stangersite (SnGeS3): calculated and measured properties

Band gap
- calculated, DFT (PBE): 1.62 eV
- lab: 2.23 eV

Volume
- calculated, DFT (PBE): 27.9 Å³/atom
- lab: 24.47 Å³/atom (diffraction)

Density
- calculated, DFT (PBE): 3.37 g/cm³
- lab: 3.879 g/cm³ (monoclinic, calculated from X-ray cell)